DFT results

| Compound | Space group | System | Method | Remark | Result | measured |
|---|---|---|---|---|---|---|
| Cu₂Al₂SeS₃ | C2 | uniaxial strain ∥ [010]: +2% | LDA | - | total energy per atom referenced to zero strain 1.550 meV/atom; uniaxial stress σ (positive in tension) 1.374 GPa | - |
| Ca₃YLu₂Rh₆ | Cmmm | - | PBEsol | - | cell volume per atom 18.8 Å³ per atom | - |
| Nb2TiMo2 | I4/mmm | - | HSE06 | doubtful: it includes the strain energy of another functional's geometry | ΔHf 0.01 eV per atom | - |
| CuGaGe | P4/nmm | - | optB86b-vdW | - | cell volume per atom 16.7 Å³ per atom | - |
| Cu3N | Pm-3m | +3% uniaxial strain along [111] | PBEsol | - | total energy per atom referenced to zero strain 1.812 meV/atom; uniaxial stress σ (positive in tension) 1.644 GPa | - |
| HfAl₂Mn₃ | P4/mmm | - | PBEsol | doubtful: it relaxed to a cell whose proportions differ from the given one's by over 8% | ΔHf -0.17 eV per atom | - |
| Cs₃K₂AuSb₂ | R3̄m | - | PET-MAD-S 1.6+D3(BJ) (machine-learned potential) | - | elastic constant C44 5.08 GPa; Poisson's ratio νH in the Hill approximation 0.288; aggregate compressional wave velocity VP 2.439 km/s; polycrystalline shear wave velocity 1.330 km/s; Debye temperature from elastic wave velocities 129.5 K | - |
| h-BN | P63/mmc | at 6 GPa | DD-RSH-CAM | - | calculated lowest direct band-gap energy E_dir 6.703 eV | BN (hexagonal (layered), P63/mmc): smallest direct gap = 6.42 eV (film, 300 K, photocurrent excitation spectroscopy) |
| GaSn | C2/m | - | TM | doubtful | Fermi velocity averaged over the Fermi surface 13.35 10⁵ m/s | - |
| CdLa3O | Pm-3m | -1% uniaxial strain along [110] | PET-MAD-S 1.6 (machine-learned potential) | - | total energy per atom referenced to zero strain 0.643 meV/atom; uniaxial stress σ (positive in tension) -0.846 GPa | - |
| Na₂TaBiO₆ | R3 | pressure: 4 GPa | r2SCAN | - | total (electronic + ionic) dielectric constant 45.3 | - |
| Sn₅SSe₂Te₂ | R3̄m | constrained to the Pb₅SSe₂Te₂ lattice | PBEsol | - | calculated band gap Eg 0.00 eV | - |
| Ta₃NbRh₄In₂ | Amm2 | ε_biax = +1.6% in the (010) plane, all other strains zero | HSE06 | - | near-Fermi-level density of states (DOS, window half-width ≈ 0.2 eV) 0.413 states/eV per atom; total energy per atom referenced to zero strain 10.54 meV/atom; average of the two in-plane principal stresses (tension taken as positive) 5.996 GPa | - |
| InSbS4 | P2/m | -1.5% uniaxial strain along [010] | HSE06+D3 | - | cell volume per atom 23.2 Å³ per atom | - |
| YHf₂N₃ | P3̄m1 | uniaxial strain ∥ [0001]: -1% | r2SCAN | - | lattice constant a 3.271 Å; c-axis length 8.004 Å; theoretical density 10.93 g/cm^3; average nearest-neighbour interatomic distance 2.278 Å; shortest Hf nearest-neighbour distance 2.241 Å; maximum first-shell Hf–neighbour separation r_max 2.290 Å | - |
| Ti₃S | R3̄c | - | PBEsol | - | near-Fermi-level density of states (DOS, window half-width ≈ 0.2 eV) 0.978 states/eV per atom | - |
| K₂TlVSe₄ | I4̄2m | - | HSE06 | - | calculated band gap Eg 2.21 eV | - |
| Pb2CrO4 | I4/mmm | - | r2SCAN | - | near-Fermi-level density of states (DOS, window half-width ≈ 0.2 eV) 0.372 states/eV per atom; spin polarisation in the vicinity of the Fermi level 99.77 %; maximum site-projected spin moment 1.950 μB | - |
| AlB2-type BaGa₂ | - | - | PBEsol | - | ρ0λ within the basal plane 21.45 10⁻¹⁶ Ω m²; ρλ along the c-axis 36.56 10⁻¹⁶ Ω m² | - |
| Ga₂Se₂S | Cm | - | HSE06 | - | calculated band gap Eg 1.64 eV | - |
| RuRhInSn | F4̄3m | - | rev-vdW-DF2 | - | elastic constant C44 61.56 GPa; Poisson's ratio νH in the Hill approximation 0.364; aggregate compressional wave velocity VP 4.667 km/s; polycrystalline shear wave velocity 2.159 km/s; Debye temperature from elastic wave velocities 283.6 K | - |
| Ir₂Si | Fm3̄m | - | r2SCAN | - | cell volume per atom 14.7 Å³ per atom | - |
| Rb3Sc3Te4Se2 | C2/m | - | LDA | - | harmonic average of the effective mass of holes over crystal directions 0.310 m_0 | - |
| Zr₂GaO | Cm | - | r2SCAN | - | cell volume per atom 15.9 Å³ per atom | - |
| NbPtAl2 | P4/mmm | +0.75% uniaxial strain along [001] | SevenNet-l3i5 (machine-learned potential) | - | total energy per atom referenced to zero strain 0.144 meV/atom; uniaxial stress σ (positive in tension) 0.397 GPa | - |
| NbCoGa2 | P4/mmm | -3% uniaxial strain along [100] | PBEsol | - | cell volume per atom 13.6 Å³ per atom | - |
| YAlF₆ | Fm3̄m | (001) plane strained biaxially by -1.5% | mBEEF | - | cell volume per atom 15.3 Å³ per atom | - |
| LiScAgAl | F4̄3m | - | HSE06 | - | cell volume per atom 16.9 Å³ per atom | - |
| IBr | P21/c | at 1 GPa | HSE06+D3(BJ) | doubtful: it relaxed to a cell whose proportions differ from the given one's by over 8% | calculated band gap Eg 2.57 eV | - |
| InB₃N₄ | P4̄m2 | - | GFN1-xTB (tight binding) | - | Voigt–Reuss–Hill shear modulus 156.1 GPa; Young's modulus E in the Hill approximation 386.6 GPa; elastic constant C11 652.4 GPa; elastic constant C12 82.71 GPa; elastic constant C13 120.8 GPa | - |
| ZnAl₂TiO₆ | R3 | - | PBEsol | doubtful | average electron effective mass 2.86 m_0 | - |
| NaRhGa | P4/nmm | - | MACE-MPA-0 (machine-learned potential) | - | Voigt–Reuss–Hill shear modulus 15.92 GPa; Young's modulus E in the Hill approximation 41.69 GPa; elastic constant C11 74.02 GPa; elastic constant C12 18.73 GPa; elastic constant C13 22.81 GPa; elastic constant C33 54.00 GPa | - |